LiLaVO4 (space group P4/nmm), spins ferromagnetic by GGA-PBE => largest spin moment on one atom 0.566 μB
F6 Li1 Ni1 Rb2 (space group Fm-3m) by r²SCAN => largest spin moment on one atom 2.140 μB
O1 V1 (space group R-3m), +0.5% uniaxial strain along [0001] by GGA-PBE => largest spin moment on one atom 1.896 μB, energy relative to the unstrained cell 0.093 meV/atom, uniaxial stress, positive in tension 0.917 GPa
As4 Ba3 Fe4 (space group Pmmm) by GGA-PBE => largest spin moment on one atom 2.660 μB
orthorhombic YCrO3, +3.6% shear strain between [100] and [001] by PBE+U (remark: not the ground state) => largest spin moment on one atom 2.914 μB [measured: unstrained YCrO3 (Pnma): ordered moment 2.96 μB (for Cr, 4.2 K)]
rock-salt MnTe by HSEsol (remark: not the ground state) => largest spin moment on one atom 4.530 μB [measured: MnTe (NiAs type, P63/mmc): ordered moment 5 μB (for Mn)]
Be1 Co1 Cr1 O4 (space group Pnma) by PBE+U => largest spin moment on one atom 2.960 μB
wolframite NiWO4, spins alternating (100) planes by HSE06 => largest spin moment on one atom 1.719 μB [measured: NiWO4 (P2/c): ordered moment 2.25 μB (single crystal, for Ni, single-crystal neutron diffraction)]
CrMnP2S6 (space group C2), +1.5% biaxial strain in the (001) plane by HSE06 => largest spin moment on one atom 4.451 μB
F10 Fe3 Na1 (space group I-42m) by PBE+U => largest spin moment on one atom 4.430 μB
CaCu3Ti4O12 (space group Im-3), -0.75% biaxial strain in the (001) plane by GGA-PBE => largest spin moment on one atom 0.559 μB, energy relative to the unstrained cell 1.694 meV/atom, mean in-plane stress, positive in tension -3.156 GPa [measured: CaCu3Ti4O12 (Im-3): ordered moment 0.796 μB (for Cu, at 2 K, by neutron diffraction, on a single crystal)]
Li8VO6 (space group R-3), +2% biaxial strain in the (0001) plane by GGA-PBEsol => largest spin moment on one atom 0.831 μB
NaCr4O8 (space group P1) by PBE+U => largest spin moment on one atom 2.780 μB
Cl2 Eu1 Hf1 O2 (space group P4mm) by r²SCAN => largest spin moment on one atom 6.460 μB
Ni3Si (space group Pm-3m), on the lattice of Ni3Ge by r²SCAN => largest spin moment on one atom 0.053 μB, Poisson's ratio (Hill average) 0.269, longitudinal speed of sound in a polycrystal 6.304 km/s, transverse speed of sound in a polycrystal 3.542 km/s, elastic Debye temperature 526.8 K
Cd2 Cr2 O5 (space group Ima2) by PBE+U => largest spin moment on one atom 2.970 μB